Simulation summary

Formula, Symmetry, System, Method, Remark, Result, expt.
Cu₂Sb₂Se₅, "P-3m1, #164", -, LDA, doubtful, density of states within about 0.2 eV of the Fermi level 0.582 states/eV per atom, -
Ge5SiN8, R-3m, -3.6% uniaxial strain along [1-100], r²SCAN, -, mean electron mass 0.36 m_e, -
CsCuCl₃, "C222₁, #20", "(001) biaxial strain, ε = -0.5%", PBEsol, -, lattice constant a 7.197 Å; lattice constant b 11.94 Å; lattice constant c 11.89 Å; density 3.938 g/cm³; mean distance to the nearest neighbour 2.486 Å; shortest distance from Cl to its first shell of neighbours 2.208 Å, -
perovskite CsCdF₃, -, -, r²SCAN, -, mean electron mass 0.42 m_e, -
Ba₂FeNbO₆, "P4/mmm, #123", "(110) biaxial strain, ε = +1.6%", LAK, -, density of states within about 0.2 eV of the Fermi level 0.100 states/eV per atom; spin polarisation near the Fermi level -42.38 %; largest spin moment on one atom 4.089 μB, -
cubic KNbO₃, -, "(001) biaxial strain, ε = +1%", CHGNet 0.3.0 (machine-learned potential), -, "energy relative to the unstrained cell 3.153 meV/atom; mean in-plane stress, positive in tension 3.782 GPa", -
B1 NaH, -, -, PBE0@PBE, -, computed band gap 5.6 eV, -
MgZnGe2O6, C2/c, -, PBE, -, mean electron mass 0.31 m_e, -
wurtzite CdS, -, shear strain of +4.5% between the [0001] and [1-100] directions, Stillinger-Weber (force field), without LO-TO splitting, top optical phonon 386 cm-1, "CdS (F-43m): highest zone-centre phonon 246 cm⁻¹ (film, 4.1 nm, 100 K, in situ resonant Raman)"
4H-Ag, -, shear strain of +4.5% between the [0001] and [11-20] directions, rSCAN, -, mean Fermi velocity 13.83 10⁵ m/s, -
LiSn₂C₄, "Amm2, #38", -, PBE+D2, doubtful: it includes the strain energy of another functional's geometry, energy of formation 0.6 eV/atom, -
Cd₂STe, "P-4m2, #115", -, PBE, -, volume 31 Å³/atom, -
Co3Pt2Cu3Al8, Pmm2, +2.4% biaxial strain in the (001) plane, vdW-DF-C09, -, density of states within about 0.4 eV of the Fermi level 0.398 states/eV per atom, -
PbGeF8, C2/m, -, PET-MAD-S 1.6+D3(BJ) (machine-learned potential), without LO-TO splitting, top optical phonon 789 cm-1, -
SrC₂N₂Te₂, "C2/c, #15", -, PBEsol, doubtful, hole mass (harmonic mean over directions) 1.173 m_e, -
M-YTaO₄, "C2/c, #15", -, PBE, -, shortest distance from Ta to another atom 1.878 Å, -
Ru₁₁Rh, "Amm2, #38", -, r²SCAN, -, lattice constant a 8.529 Å; lattice constant b 2.702 Å; lattice constant c 14.06 Å; density 12.45 g/cm³; mean distance to the nearest neighbour 2.632 Å; shortest distance from Rh to its first shell of neighbours 2.660 Å, -
Sc₄Se₃Te₃, "Cm, #8", -, LDA, -, volume 23 Å³/atom, -
InGaAlN₃, "P3m1, #156", "(11-20) biaxial strain, ε = +0.75%", PBE, without LO-TO splitting, top optical phonon 614 cm-1, -
HfWSi₄, "F222, #22", -, SCAN, -, computed band gap 0.0 eV, -
Zr₂Ti₂Si₃Ge, "Pm, #6", -, PET-OMat-S (machine-learned potential), -, volume 17 Å³/atom, -
CsK3Cl4, R-3m, "-2.4% uniaxial strain along [11-20], other dimensions held", PBE, -, mean distance to the nearest neighbour 3.209 Å; shortest distance from Cl to its first shell of neighbours 3.176 Å; longest distance from Cl to its first shell of neighbours 3.457 Å, -
ScGaN₂, "P3m1, #156", -, PET-OMat-S (machine-learned potential), -, volume 13 Å³/atom, -
SnSe, -, "sheet, -2% biaxial strain in its plane", PBEsol, -, electron affinity 3.3 eV, -